{"formula": "LiCu₂VSe₄", "sg": "P4̄2m", "case": "temperature: 300", "xc": "Boltzmann equation in PET-MAD, on a structure that the potential relaxed and DFT didn't", "κC/(κP + κC) at room temperature (phonon BTE, ML potential) [%]": 1.03, "four-phonon scattering fraction for heat-carrying phonons at room temperature (BTE, MLIP) [%]": 18.2, "phonon mean free path at 50% cumulative lattice thermal conductivity at room temperature (BTE, machine-learning potential) [nm]": 63.5, "aa component of the lattice thermal conductivity tensor at room temperature (phonon Boltzmann equation, ML interatomic potential) [W/(m K)]": 7.02, "lattice thermal conductivity along the b axis at room temperature from the Boltzmann transport equation with a machine-learning potential [W/(m K)]": 7.02, "κL,c(300 K) from MLIP + phonon BTE [W/(m K)]": 2.22}
{"formula": "SrY₅P₂S₄", "sg": "P6₃/mmc", "xc": "r2SCAN", "reflectance contrast between polarisations at 633 nm [points]": 19, "imaginary part of the interband dielectric function averaged over 800–2500 nm": 14.5, "volume-normalized absorption cross-section of a small spherical particle in water, averaged over λ = 700–1350 nm [μm² per μm³]": 35.0, "volume-normalized absorption cross-section of a small spherical particle in water, averaged over λ = 400–700 nm [μm² per μm³]": 10.2}
{"formula": "LiAg₃", "sg": "I4/mmm", "case": "(101) surface", "xc": "r2SCAN", "specific surface energy [J/m^2]": 0.9}
{"formula": "Ag₃HgVO₄", "sg": "P1", "case": "carriers: holes", "xc": "HSE06", "smallest principal hole effective mass (HSE06) [m0]": 0.44, "largest eigenvalue of the HSE06 hole effective mass tensor [m0]": 1.42, "assured HSE06 hole DOS effective mass [m0]": 0.97, "hole Fermi surface complexity factor (HSE06)": 1.5, "assured p-type complexity factor at the HSE06 level": 1.5, "smallest HSE06 direct gap between the top two valence bands near the band edge [eV]": 0.87}
{"formula": "3C-SiC", "sg": "F4̄3m", "xc": "r²SCANh", "remark": "without LO-TO splitting", "highest Γ-point phonon frequency [cm^-1]": 808, "experimental value": "highest zone-centre phonon 797.5 cm⁻¹ (3C (zinc blende), 292 K, FTIR reflectance)"}
{"formula": "CaBeSi", "sg": "P6₃/mmc", "case": "(112̄4) surface", "xc": "r2SCAN", "specific surface energy [J/m^2]": 1.2}
{"formula": "CrMoO₄", "sg": "Cmmm", "xc": "r2SCAN", "theoretical energy gap [eV]": 0.8}
{"formula": "B4AsP3", "sg": "I-42m", "xc": "r2SCAN", "elastic shear modulus [GPa]": 164, "Young's modulus [GPa]": 368}
{"formula": "Tb4Ga2O9", "sg": "P21/c", "xc": "r2SCAN", "elastic shear modulus [GPa]": 65, "Young's modulus [GPa]": 167}
{"formula": "ZnInGaO₄", "sg": "Imma", "case": "temperature: 300, bands: hse06, carriers: electrons, doping: 19", "xc": "derived from HSE06 and from r²SCAN's bands fitted to HSE06's (with spin-orbit coupling)", "bandgap calculated with spin–orbit coupling (SOC) [eV]": 3.38, "experimental value": "ZnInGaO4 (phase not stated): band gap 3.4 eV"}
{"formula": "CuNiO₂", "sg": "C2/m", "case": "temperature: 300", "xc": "Boltzmann equation in r²SCAN+U", "remark": "without scattering by spins", "average κ_lat (r2SCAN+U, 300 K) [W/(m K)]": 29.6, "smallest principal value of the lattice thermal conductivity tensor at room temperature from the Boltzmann transport equation with r²SCAN+U [W/(m K)]": 22.49, "κL,max/κL,min at room temperature from the r²SCAN+U phonon BTE": 1.52}
{"formula": "CaWO₄", "sg": "I4₁/amd", "xc": "r²SCAN0, of the electrons alone, at long wavelengths", "birefringence": 0.060, "refractive index (RI)": 1.707, "experimental value": "CaWO4 (I41/a): refractive index 1.94 (at 420 nm); CaWO4 (scheelite, I41/a): size of the birefringence 0.016 (single crystal, at 589 nm)"}
{"formula": "NaCaCu2H6", "sg": "Fm-3m", "case": "spin-orbit: if heavy", "xc": "r2SCAN", "r2SCAN resistivity of a square wire of width 8 nm at room temperature, including any spin-orbit correction [μΩ·cm]": 18.3}
{"formula": "MgSnO₂F₂", "sg": "Pmmm", "xc": "HSE06", "theoretical energy gap [eV]": 3.6}
{"formula": "Sn2TeI2", "sg": "R-3m", "xc": "DD-RSH-CAM with spin-orbit coupling", "theoretical energy gap [eV]": 1.1}
{"formula": "Zn2Ge3O8", "sg": "P4332", "xc": "r2SCAN", "crystallographic density Dx [g cm⁻³]": 5.71, "energy relative to competing phases [meV per atom]": 5, "E_coh per atom [eV per atom]": 4.65, "experimental value": "density 5.72 g/cm³ (ordered spinel, X-ray density)"}